DFT results

Task: estimate the r2SCAN+D3(BJ) result for vanadium diphosphide (VP2) (No. 12) (-1.6% uniaxial deformation along [001]).
Answer: volume 13.2 Å^3/atom

Task: estimate the r2SCAN+rVV10 result for W3NiB4 (No. 8).
Answer: density of electronic states g(E) within roughly 0.2 eV on either side of the Fermi level 0.342 states/eV per atom

Q: What does DFT (PBEsol) give for HfGe (No. 63)?
A: The density of electronic states g(E) within roughly 0.2 eV on either side of the Fermi level is 0.309 states/eV per atom, the free-carrier plasma energy averaged over all directions is 3.728 eV, the ρ × λ (directional average) is 21.62 10⁻¹⁶ Ω m² and the relative energy E_rel (reference: Fm-3m structure) is -63.74 meV atom⁻¹.

Q: What does DFT (r2SCAN) give for NbAs (I41md)?
A: The K0 is 172 GPa.
Experimentally, it has a bulk modulus of 180 GPa (tetragonal, high-pressure XRD).

Task: estimate the r2SCANh+SOC result for rock-salt lead monoselenide (at 6 GPa) (remark: doubtful: the gap is so narrow that the bands may be crossed or inverted).
Answer: computed band-gap energy 0.14 eV
In the lab, PbSe (Fm-3m) at ambient pressure shows a band gap of 0.27 eV (approximate).

Q: What does DFT (r2SCAN) give for ordered In0.2Al0.8P (No. 8)?
A: The volume is 21.5 Å^3/atom.

Q: What does DFT (PBEsol) give for CdBa2TeO6 (No. 148) (+2.4% equibiaxial strain in (0001)) (remark: without LO-TO splitting)?
A: The highest Γ-point phonon frequency is 659 cm^-1.
Experimentally, unstrained CdBa2TeO6 (Fm-3m) has a highest zone-centre phonon of 745 cm⁻¹ (powder, Raman).

Task: estimate the DFT (r2SCAN) result for L12 Pt3Ni (No. 221).
Answer: lowest zone-centre optic mode frequency (negative when imaginary) 119.3 cm^-1

Task: estimate the DFT (PBEsol) result for ordered Sn0.25Si0.75 (No. 8).
Answer: heat of formation 0.10 eV per atom

Q: What does hybrid DFT (HSE06) give for InAlRaTe4 (No. 23) (+2.4% uniaxial deformation along [100])?
A: The computed minimum direct energy gap is 2.234 eV, the strain energy is 3.213 meV atom⁻¹ and the uniaxial tensile stress (negative in compression) is 1.109 GPa.

Task: estimate the OFR2 result for BaZrN2 (I-42d) (remark: doubtful).
Answer: me* 0.88 m₀

Q: What does DFT (PBEsol) give for CaPtAl2 (R3m)?
A: The electrical resistivity at 300 K is 15.2 μΩ cm.

Task: estimate the PET-OMat-S (machine-learned potential) result for iron palladium (FePd) (No. 141) (+1% equibiaxial strain in (001)).
Answer: lowest zone-centre optic mode frequency (negative when imaginary) 153.8 cm^-1

Q: What does MACE-MPA-0 (machine-learned potential) give for BaLaPd6Au4 (Immm)?
A: The volume is 20.6 Å^3/atom.

Task: estimate the DFT (r2SCAN) result for AgBa2LiAs2 (No. 187) (remark: doubtful: two programs disagree under PBEsol).
Answer: directionally averaged lattice thermal conductivity κL at 300 K 2.224 W/(m K), lattice thermal conductivity perpendicular to the c axis at 300 K 2.524 W/(m K), lattice thermal conductivity parallel to c (300 K) 1.623 W/(m K) and isotopically pure lattice thermal conductivity κ_pure at 300 K, averaged over x, y and z 2.247 W/(m K)

Q: What does DFT (r2SCAN) give for CdZn4S3Te2 (R3m)?
A: The me* is 0.16 m₀.